Ni2H (Pnnm) by DFT (r2SCAN) -> formation energy 0.04 eV per atom [experiment: NiH0.5 (alloy): formation enthalpy = -2.2 kJ/mol (298 K, calorimetry)]
Cu3Nb2O8 (P-1, #2) by r²SCAN+U -> formation energy -1.98 eV per atom
HfZr2O (Pnna, #52) by DFT (r2SCAN) -> formation energy -1.49 eV per atom
Bi2HfO4S (P21/c, #14) by r²SCAN+rVV10 -> formation energy -2.12 eV per atom
CsGaSn24Ge4Sb4 (F-43m) by hybrid DFT (HSE06) -> formation energy 0.00 eV per atom
orthorhombic CsPbCl3 (Pnma, #62) by r²SCAN+rVV10 -> formation energy -1.83 eV per atom
RhO2 (P42/mnm) by DFT (PBEsol) -> formation energy -0.90 eV per atom [experiment: formation enthalpy = -244.9 kJ/mol (powder, 298.15 K, solid-state EMF cell)]
SbBrF2 (Pca21, #29) by DFT (r2SCAN) -> formation energy -1.86 eV per atom
Sn2SbTe (P4/mmm, #123) by rev-vdW-DF2 -> formation energy -0.14 eV per atom
Ti3InN (Cmcm, #63) by DFT (r2SCAN) -> formation energy -1.00 eV per atom
TlPbMn2SeBr5 (P21/m) by r²SCAN+U+rVV10 -> formation energy -1.08 eV per atom
GaV3O6F2 (Pmm2) by r²SCAN+U -> formation energy -2.57 eV per atom
Ge7As7P24 (P-1) by r²SCAN+rVV10 -> formation energy 0.00 eV per atom
Ag2Mg7Cd4I18Br6 (P312) by r²SCAN+rVV10 -> formation energy -1.03 eV per atom
Cr3TcB8 (Pm, #6) by DFT (PBEsol) -> formation energy -0.44 eV per atom
KScBr4 (P21/c, #14) by hybrid DFT (HSE06) -> formation energy -1.91 eV per atom
LiPdTe2 (R-3m, #166) by DFT (r2SCAN) -> formation energy -0.51 eV per atom
K4CdGa12Sb6P4 (I-43m, #217) by DFT (r2SCAN) -> formation energy -0.39 eV per atom
Sr2LaAlGe2O9 (Cmcm) by DFT (r2SCAN) -> formation energy -2.86 eV per atom
Co2GaGe (Fm-3m, #225) by DFT (r2SCAN) -> formation energy -0.06 eV per atom
SrCa2H6 (P-3m1, #164) by HSE06+D3 -> formation energy -0.64 eV per atom
TaMo2 (Cmcm, #63) by DFT (r2SCAN) -> formation energy -0.17 eV per atom
BNH (C2/m, #12) by r²SCAN+rVV10 -> formation energy -0.83 eV per atom
SnGeAs3P (P2, #3) by hybrid DFT (HSE06) -> formation energy -0.01 eV per atom
InGa2Sb3 (Cc) by r²SCAN+rVV10 -> formation energy -0.20 eV per atom
MgZnO2 (P3m1, #156) by r²SCANh -> formation energy -2.27 eV per atom
Ag3Au2In (R32, #155) by DFT (r2SCAN) -> formation energy -0.10 eV per atom
MgZn2O3 (Cmc21, #36) by HSE06+D3 -> formation energy -1.96 eV per atom
Ca3BeAl6O13 (R3m, #160) by DFT (r2SCAN) -> formation energy -3.16 eV per atom
Li2Au (Fm-3m, #225) by DFT (PBEsol) -> formation energy -0.24 eV per atom
LuS2 (P21/c, #14) by DFT (r2SCAN) -> formation energy -1.86 eV per atom
cinnabar-type HgSe (P3121, #152) by r²SCAN+rVV10 -> formation energy -0.25 eV per atom [experiment: HgSe (cubic, F-43m): formation enthalpy = -59 kJ/mol]